DFT results

[HSE06] Cd3PFI2 [Pm]: volume per atom = 33.2 Å^3/atom
[PET-MAD-S 1.6 (machine-learned potential)] MgCaBa [No. 74]: volume per atom = 42.5 Å^3/atom
[r²SCAN+D4] TlNa₄I₅ [No. 71]: volume per atom = 35.5 Å^3/atom
[r2SCAN] V₂ZnO₆ [No. 38], at 4 GPa: volume per atom = 14.1 Å^3/atom [experiment: V2ZnO6 (C2) at ambient pressure: volume = 11.07 Å³/atom (diffraction)]
[PBEsol] KNO₂ [No. 44]: volume per atom = 18.3 Å^3/atom [experiment: KNO2 (Cm): volume = 18.41 Å³/atom (diffraction)]
[r2SCAN] AlN [No. 136], -1% biaxial strain in the (110) plane: volume per atom = 10.7 Å^3/atom [experiment: unstrained AlN (P63mc): volume = 10.43 Å³/atom (diffraction)]
[r2SCAN] RhMoNbTa [No. 216]: volume per atom = 16.2 Å^3/atom
[PBEsol] Y4RuZn3 [P4/mmm]: volume per atom = 21.1 Å^3/atom